{"formula": "Nd-Ga compound NdGa₃", "sg": "Pm3̄m, no. 221", "xc": "DFT-PBEsol", "average volume per atom [Å³/atom]": 19.3}
{"formula": "FeSrCO₂", "sg": "P4/mmm, no. 123", "case": "biaxial ε∥ = +1.2%, (100) plane", "xc": "DFT-PBEsol", "average volume per atom [Å³/atom]": 11.7}
{"formula": "PbBi2Te4", "sg": "I-4m2", "xc": "DFT-PBE", "average volume per atom [Å³/atom]": 37.0}
{"formula": "Pt-Cd-In-Zn compound PtCdInZn", "sg": "P4mm, no. 99", "xc": "MACE-MPA-0 (machine-learned potential)", "average volume per atom [Å³/atom]": 18.8}
{"formula": "rock-salt niobium monocarbide", "xc": "SevenNet-l3i5 (machine-learned potential)", "average volume per atom [Å³/atom]": 11.4, "experiment": "volume = 11.16 Å³/atom (diffraction)"}
{"formula": "PbCd2SSe2", "sg": "P-3m1", "xc": "WC", "average volume per atom [Å³/atom]": 23.6}
{"formula": "wurtzite magnesium telluride", "xc": "PET-MAD-S 1.6 (machine-learned potential)", "average volume per atom [Å³/atom]": 33.8, "experiment": "volume = 33.00 Å³/atom (diffraction)"}
{"formula": "rubidium platinum palladium carbide (Rb₄PtPdC₄)", "sg": "P3̄m1, no. 164", "xc": "revPBE", "average volume per atom [Å³/atom]": 28.3}